Computed values

ZrMoN2 (space group Pnma), (111) surface | DFT (r2SCAN) | E_vac − EF: 3.61 eV
tetragonal InAlSb2 (space group P-4m2) | hybrid DFT (HSE06) | total magnetic moment per atom: 0.00 μ_B/atom
tetragonal Mg2HgCdSe4 (space group I-42m) | r2SCAN+rVV10, without spin-orbit coupling, averaged at 300 K, over all directions | direction-averaged hole mass: 0.92 m₀
6H-carborundum | hybrid DFT (HSE06) | mean atomic volume: 10.3 Å³ per atom [observed: volume = 10.36 Å³/atom (6-layer polytype, diffraction)]
orthorhombic dicalcium stannate (space group Pbam), Co_i defect | DFT (r2SCAN) | lattice volume expansion due to a single cobalt interstitial: 14.2 Å3 | Δμ_tot of the cell upon incorporation of a single Co atom: 1 Bohr magnetons
TbNi2GeP (space group I4mm), (103) surface | RPBE | E_ads(H) from RPBE: 0.14 eV | ΔE_ads(CH3) at the RPBE level: 0.98 eV | difference in adsorption energy (H minus CH3) calculated with the RPBE functional: -0.85 eV
orthorhombic CaPb3Te4 (space group Cmmm), neutral V_Pb defect | r2SCAN+rVV10 | total magnetic moment difference (cell with one vacancy minus perfect cell): 0.00 Bohr magnetons
Tb3Pt4Si4 (space group Immm) | DFT (r2SCAN) | compression modulus: 155 GPa
monoclinic FeTi15S32 (space group Cm) | r2SCANh (remark: the magnetic order is undecided) | max. atomic moment: 3.52 Bohr magnetons | magnetic polarization J: 0.05 T
orthorhombic ScAsTe (space group Pnma), temperature: 300 | DFT (r2SCAN) | r2SCAN BTE lattice thermal conductivity along c at room temperature: 3.38 W/m-K
1T-zirconium(IV) sulfide, Al_Zr defect | the study of a defect (r2SCAN+rVV10, against HSE06's band edges) | mid-gap defect formation energy in the most favourable chemical-potential limit: 1.07 eV
hexagonal Y9Ga5S21 (10-11) surface (space group P6_3) | DFT (r2SCAN) (remark: perhaps lowered by a distortion) | γ_surf: 0.78 J/m²
tetragonal CaCo2As2 (space group I4/mmm) | DFT (r2SCAN) | compression modulus: 92 GPa
hexagonal Zr4GaN2 (space group P6_3/mmc) | DFT-PBEsol (remark: the magnetic order is undecided) | max. atomic moment: 0.06 Bohr magnetons | magnetic polarization J: 0.04 T | unsigned degree of spin polarisation at EF: 25 %
cubic Ga8BiAs7 (space group F-43m), Ge_Ga defect | a hydrogen-like model (on r2SCAN's band mass) (remark: a hydrogen-like estimate) | donor ionisation energy EC − ED calculated with HSE06: 0.00 eV | HSE06 trap depth of the deepest defect level, relative to the nearest band edge: 0.00 eV
orthorhombic Ni4GaGe (space group Cmcm) | DFT (r2SCAN) | modulus of rigidity: 60 GPa | Young's modulus E: 163 GPa